Calculated properties

DFT (LDA) predicts that CoPdSi (P6_3/mmc) has a V/N of 11.8 Å^3/atom. MACE-MPA-0 (machine-learned potential) predicts that La3Au3Bi4 (I-43d) has a V/N of 28.6 Å^3/atom. DFT-PBEsol gives TaCoIr (P6_3/mmc) a V/N of 13.6 Å^3/atom. DFT (r2SCAN) predicts that MgCdSSe (R3m) (uniaxial [0001] strain of -1.5%) has a V/N of 25.6 Å^3/atom. PET-OMat-S (machine-learned potential) predicts that Hf4NiGaN2 (P-6m2) has a V/N of 15.0 Å^3/atom. DFT (r2SCAN) predicts that Al3RhCo4Ir4 (P2/m) has a V/N of 13.2 Å^3/atom. DFT (r2SCAN) predicts that HfVO4 (I41md) has a V/N of 11.1 Å^3/atom. PET-OMAD-S (machine-learned potential) gives ordered Hg0.5Mg0.5Te (P6_3mc) a V/N of 34.0 Å^3/atom. hybrid DFT (HSE06) predicts that V7Ir (Im-3m) has a V/N of 13.0 Å^3/atom. PET-OMat-S (machine-learned potential) predicts that CoPd2Ni6 (C2/m) has a V/N of 11.9 Å^3/atom. DFT (r2SCAN) predicts that MgCd5ZnTe7 (R3m) has a V/N of 34.1 Å^3/atom. PET-OMat-S (machine-learned potential) predicts that NiAuIn (Imma) has a V/N of 18.9 Å^3/atom. PBEsol+U predicts that HgBe7S6Se2 (P3m1) has a V/N of 16.0 Å^3/atom. HSE03+SOC predicts that BaLuP2O8 (P-3m1) (ε_biax = -2% in the (0001) plane) has a V/N of 15.5 Å^3/atom. DFT-PBEsol predicts that Zr6AlGa2N3 (C2/m) has a V/N of 15.8 Å^3/atom. DFT (r2SCAN) predicts that La4ZnCd2HgSi4 (C2) (at 4.5 GPa) has a V/N of 23.2 Å^3/atom. DFT-PBEsol gives Co4Au5 (I4/mmm) ((001)-layered antiferromagnetic order) a V/N of 14.3 Å^3/atom. PET-OMat-S (machine-learned potential) gives Pd5Pt (P-62m) a V/N of 15.4 Å^3/atom. DFT (r2SCAN) predicts that Co4Sn (R-3m) has a V/N of 13.5 Å^3/atom. r2SCAN+rVV10 gives GeSi2C2 (R3m) a V/N of 13.1 Å^3/atom. r2SCAN+rVV10 gives ordered GeSe0.5Te0.5 (Cm) a V/N of 27.0 Å^3/atom. r2SCAN+D4 predicts that 87R-SiC (R3m) (ε_biax = +2.4% in the (0001) plane) has a V/N of 10.7 Å^3/atom. Experimentally, unstrained SiC (R3m) has a volume of 10.36 Å³/atom (diffraction). DFT (r2SCAN) predicts that Cu2HgSiSeTe3 (Cm) (+1% biaxial strain in the (100) plane) has a V/N of 27.0 Å^3/atom. DFT (r2SCAN) gives Cs2NaSbF6 (Fm-3m) a V/N of 18.5 Å^3/atom.